First-principles data

| Formula | Symmetry | Method | Computed band-gap energy [eV] | expt. |
|---|---|---|---|---|
| Zn3V2O8 | Cmce | DD-RSH-CAM+SOC | 6.10 | band gap 2.96 eV (powder, UV-vis absorption edge with integrating sphere) |